Calculated properties

SbSe3Te (P21/m) / DFT-LDA / DOS within ~0.2 eV of E_F: 0.425 states/eV per atom
Pt3NiS8 (R-3m), +2.4% biaxial strain in the (10-10) plane / rev-vdW-DF2 / E(ε) − E(0): 6.113 meV per atom / average of the two in-plane principal stresses (tension taken as positive): 2.192 GPa
C2HfN2Nb2Ta (C2/m) / SevenNet-0 (machine-learned potential) / wavenumber of the lowest-lying optical phonon at the Brillouin zone centre (negative if imaginary): 62.69 cm-1
CsBrF6 (R-3m), +3% uniaxial strain along [0001] / r2SCAN meta-GGA (remark: doubtful) / effective mass of electrons: 1.88 mₑ
As3AuCa2Cu4 (P-4m2), +2.4% (001) biaxial strain, out-of-plane dimension fixed / r2SCAN meta-GGA / mean nearest-neighbor separation: 2.602 Å / shortest Cu–X distance (X in the first shell): 2.362 Å / longest center-to-vertex distance in the Cu coordination polyhedron: 2.553 Å
AsKSn (P63mc), +2% (10-10) biaxial strain / SCAN / average volume per atom: 32.4 Å3/atom [experiment: unstrained AsKSn (P63mc): volume 31.13 Å³/atom (diffraction)]
PdCrSe4 (P2/m) / r2SCAN+rVV10 / DOS within ~0.2 eV of E_F: 0.385 states/eV per atom / spin polarization ratio near the Fermi energy: 26.42 % / maximum local spin moment: 2.959 μ_B
Ca5Se4Te (I4/m) / HSE06 hybrid DFT / theoretical smallest valence-to-conduction band gap at the same k-point: 3.346 eV / hole effective mass m_h* harmonically averaged over directions: 0.400 mₑ
ZrTaPt8 (Cmmm) / HSE06 hybrid DFT / average volume per atom: 15.8 Å3/atom
C10H24P2O4 (C2/m), pressure: 2 GPa / r2SCAN+D3(BJ) / theoretical smallest valence-to-conduction band gap at the same k-point: 3.788 eV
As4Cd5Cs2P2Zn3 (Fmm2) / r2SCAN-L / theoretical E_gap: 0.42 eV
C4NbSiTa2 (P3m1) / PET-OMat-S (machine-learned potential) / average volume per atom: 13.4 Å3/atom
Cr6SiSn (P3) / HSE06 hybrid DFT (remark: doubtful: it includes the strain energy of another functional's geometry) / formation energy per atom: 0.81 eV/atom
CaIrAu (Imma) / r2SCAN+rVV10 / formation energy per atom: -0.49 eV/atom
H6MgTi (R-3) / DFT (PBEsol) / formation energy per atom: 0.14 eV/atom
CH3GeNO (Pnma) / SCAN+rVV10 (remark: doubtful: it includes the strain energy of another functional's geometry) / formation energy per atom: -0.22 eV/atom